Calculated properties

Formula & Space group & System & Functional & Remark & Result & experimental value \\
\hline
LiPd$_2$Cu$_9$ & P-3m1 & - & LDA & doubtful: it includes the strain energy of another functional's geometry & formation energy -0.1 eV atom⁻¹ & - \\
Ag$_2$SnGeBr$_6$ & R3 & -4.5% strain along [0001], no Poisson relaxation & PBEsol & - & minimum optical phonon frequency ω$_{min}$ at the Γ point (imaginary modes negative) 31.35 cm^-1 & - \\
Ba$_3$SrHf$_2$Se$_4$S$_4$ & P1 & - & LDA & - & computed bandgap 2.5 eV & - \\
ordered V$_3$Ge$_{0.5}$Si$_{0.5}$ & Pm-3 & - & LDA & doubtful: it includes the strain energy of another functional's geometry & formation energy -0.4 eV atom⁻¹ & - \\
IrGe & Pnma & - & HSE06 & - & mean atomic volume 15 A^3/atom & volume = 15.37 Å³/atom (diffraction) \\
ordered Ge$_{0.125}$Si$_{0.875}$ & Cm & -2.4% biaxial strain parallel to (001) & GFN1-xTB (tight binding) & - & minimum optical phonon frequency ω$_{min}$ at the Γ point (imaginary modes negative) 74.17 cm^-1 & - \\
MnAu$_4$ & C2/m & - & PBEsol+SOC & not the ground state & net magnetization 0.0 Bohr magnetons per atom & MnAu4 (Ni4Mo type, I4/m): saturation moment per atom = 0.83 μB (extrapolated to 0 K) \\
CsCl$_2$ & I4/mmm & -1.5% strain along [100], no Poisson relaxation & r2SCANh & - & computed bandgap 3.3 eV & - \\